[DFT-LDA] SiSSe in P21/c, sheet, 1 layer: calculated smallest direct gap = 2.915 eV
[r2SCAN meta-GGA] C6 Cr23 in Fm-3m, #225, rhenium-on-chromium substitution (12-fold site), substituted fraction x = 1/23: density of states within about 0.4 eV of the Fermi level = 0.784 states/eV per atom
[rSCAN] 4H-SiC, phosphorus-on-carbon substitution (site 2 of 2), substituted fraction x = 1/16: calculated widest gap near the Fermi level = 1.158 eV, calculated gap between filled and empty levels = 0.000 eV [lab value: undoped SiC (4H, P63mc): band gap 3.2 eV (scanning tunnelling spectroscopy)]
[DFT (PBEsol)] BaPt2Ga2 in P4/nmm, neutral Ba vacancy, 30-atom cell, from the pure elements: formation energy = 3.46 eV
[r2SCAN meta-GGA] MgCu2-type ScNi2, zinc-on-nickel substitution, 3.12% Zn-doped: density of states within about 0.4 eV of the Fermi level = 0.745 states/eV per atom
[HSE06 hybrid DFT] Bi1 O6 Sc1 Sr2 in P21/c, #14: volume = 13.7 Å³ per atom
[DFT (PBEsol)] Ta2VPd9 in P4/mmm, neutral Pd vacancy (site 3 of 4), 24-atom cell (remark: not the ground state): mean outward shift of the defect site's first shell of neighbours = -0.039 Å, largest shift of a host atom = 0.067 Å
[DFT (PBEsol)] Cd1 Te4 Zn3 in P-4m2, #115, neutral cadmium-on-tellurium antisite defect (next to 4 Zn), 32-site supercell, all Δμ = 0 relative to the elemental phases: formation energy = 3.20 eV
[HSE03+SOC] La1 Mg8, (110) film, ≈14-Å-thick layer, film plane {100} in the underlying cubic frame: density of states within about 0.2 eV of the Fermi level = 0.553 states/eV per atom
[HSE06 hybrid DFT] Al1 Cu1 Mg2 in P63/mmc, #194, (0001) slab, 12.6 Å thick film (remark: doubtful): work function = 2.81 eV
[DFT (PBEsol)] Cs5Nb2S4Cl9 in Immm, Br substituting for Cl (site 2 of 3), 1 in 18: calculated widest gap near the Fermi level = 1.633 eV, calculated gap between filled and empty levels = 1.633 eV
[r2SCAN meta-GGA] Br6 K4 Mn1 in R-3c, #167, neutral missing potassium atom (8-fold site), 44-atom simulation cell: net spin moment of the cell = 19 μB, largest spin moment on one atom = 4.487 μB
[DFT-LDA] Ge5 Se3 Sn2 Te4 in P1, #1, neutral missing tin atom (next to 2 Se and 4 Te), 28-site supercell, all Δμ = 0 relative to the elemental phases (remark: doubtful: it includes the strain energy of another functional's geometry): formation energy = 1.42 eV
[HSE06 hybrid DFT] LaZnRhGe2 in I-4m2, (100) surface, 4.2 Å film: work function = 3.59 eV
[HSE06@PBE] Bi1 S1 Sb1 Te2 in Cm, #8, sheet, thickness 1 layer (remark: doubtful): electron affinity = 3.86 eV
[r2SCAN+D3(BJ)-ATM] MgAl11N8As4 in P3m1, far pair: density of states within about 0.4 eV of the Fermi level = 0.069 states/eV per atom, interaction energy of the pair (negative for attraction) = -0.051 eV